compound & space group & system & method & remark & result & experiment \\
\hline
RhNiAl2 & P4/mmm & - & DFT (PBE) & - & θD^el 475.6 K & - \\
rhombohedral GeBiSbTe4 & R3m & - & DFT (LDA) & doubtful & density of states within about 0.2 eV of the Fermi energy 0.232 states/eV per atom & - \\
gamma-TaNO & - & [100] axis strained uniaxially by -1.6% & DFT (PBEsol) & - & average volume per atom 13.3 Å3/atom & unstrained TaNO (C2/m): volume = 13.51 Å³/atom (diffraction) \\
4H-GeC & P63mc & started as P63mc (form 2) & LDA (VWN) & doubtful: it includes the strain energy of another functional's geometry & ΔE relative to P3m1 -0.72 meV/atom & - \\
hexagonal Sc5Al3N8 & P-6m2 & - & WC & - & theoretical smallest valence-to-conduction band gap at the same k-point 1.937 eV & - \\
hexagonal WMo2ReS8 & P-6m2 & - & GFN1-xTB (tight binding) & doubtful: it relaxed to a cell whose proportions differ from the given one's by over 8% & average volume per atom 17.5 Å3/atom & - \\
SnS2 & - & sheet, uniaxial strain of +4% parallel to the shortest primitive vector, no Poisson relaxation & DFT (PBE) & - & electron affinity 5.50 eV & - \\
hexagonal Mg3N & P6322 & - & DFT (PBE) & - & average volume per atom 16.4 Å3/atom & - \\